DFT results

TiCu2 (10-10) (space group P6_3/mmc), film 8.3 angstroms in thickness | HSE06 | net spin moment 0.64 μB per atom
BaLaMnNbO6 (space group P1), neutral point defect V_O (site 1 of 6), 30-atom host supercell | HSE06 (remark: not the ground state) | mean outward displacement of first-shell atoms from the defect site -0.010 Å | largest host-atom relaxation distance 0.494 Å
BaPdGe3 (100) (space group I4mm), film 9.1 angstroms in thickness | HSE06 | electron work function 3.72 eV
Au4C6Se3S3 (space group P1) | GGA-PBEsol | density ρ 6.802 g/cc | mean nearest-neighbour (NN) spacing 1.814 Å | unit cell dimension a 4.414 Å | lattice constant b 8.469 Å | cell length c 9.000 Å | average nearest-neighbor distance for sulfur atoms 1.775 Å
VPdS2 (11-20) (space group P-6m2), film 6.1 angstroms in thickness | HSE06 | electron work function 4.90 eV
Ti2TaSi4Ge2 (space group C2) | r2SCAN+D3(BJ) | V/N 14.4 A^3/atom
LaCo2Ga5 (space group Immm), (010) surface, 6.8 Å film | BEEF-vdW | electron work function 4.22 eV
LaCrSe3 (010) (space group Pnma), film 5.9 angstroms in thickness | GGA-PBEsol | largest local magnetic moment (spin contribution) 2.831 μB
FePt3Ni3 (11-20) (space group R3m), film 4.0 angstroms in thickness | r²SCAN | γ_surf 2.14 J/m2
ZrS2Br2 (space group P-1) | PET-OMAD-S+D3(BJ) (machine-learned potential) | frequency of the lowest Γ-point optical mode (negative values denote imaginary frequencies) 71.22 cm^-1
TaTcIrAl (110) (space group F-43m), film 6.5 angstroms in thickness | HSE06 | theoretical energy band gap 0.00 eV
TaSe2H (space group R3m), neutral Ta vacancy, 28-atom cell | HLE17 (remark: doubtful) | theoretical maximum gap around the Fermi energy 1.496 eV
ScBr3, point defect Se_Br in a sheet, 16.7% Se doping | r²SCAN | theoretical maximum gap around the Fermi energy 1.883 eV | theoretical energy gap between occupied and unoccupied states 0.959 eV
YMnSiN (100) (space group P4/nmm), film 7.2 angstroms in thickness | GGA-PBEsol | electron work function 3.61 eV
Ce3Rh2 (0001) (space group R-3), film 10.6 angstroms in thickness | GGA-PBEsol | electron work function 3.37 eV
ordered Cd0.2Zn0.8S (100) (space group Imm2), film 7.7 angstroms in thickness | TM | theoretical energy band gap 2.37 eV [expt.: Cd0.2Zn0.8S (alloy, F-43m): band gap = 3.25 eV (film, 190 nm, optical absorption)]
MgScRhZn (space group F-43m), point defect Pt_Rh, 1 out of 8 | LDA | density of states within about 0.4 eV of the Fermi energy 0.612 states/eV per atom
NbAuAl (space group P-6m2), point defect Zn_Al, 1 out of 12 | HSE06 | density of states within about 0.4 eV of the Fermi energy 0.424 states/eV per atom
Cr3C2 (space group R-3c), chromium-site vanadium, 1 out of 24 | PET-OMat-S (machine-learned potential) | substitution energy -0.75 eV
Cs3RbMg4P4 (space group I4mm) | GGA-PBEsol | average electron effective mass 0.41 m_e
UCoP2 (space group P4/nmm), (100) surface, 7.3 Å film | GGA-PBEsol | mean nearest-neighbour (NN) spacing 2.409 Å | z_max − z_min of the slab's atomic positions 5.648 Å | minimum nearest-neighbour distance 2.193 Å
ordered WS1.5Te0.5, point defect Se_S (site 2 of 3) in a sheet, 4.17% Se doping | r2SCAN+rVV10 (remark: doubtful) | electron affinity χ 4.35 eV
Pd13B2 (space group P-1), C substituting for B, 1 in 4 | HSE06 | density of states within about 0.4 eV of the Fermi energy 0.471 states/eV per atom
NbPt2 (space group Immm), point defect Na_Nb, 1 out of 9 | BEEF-vdW | density of states within about 0.4 eV of the Fermi energy 0.611 states/eV per atom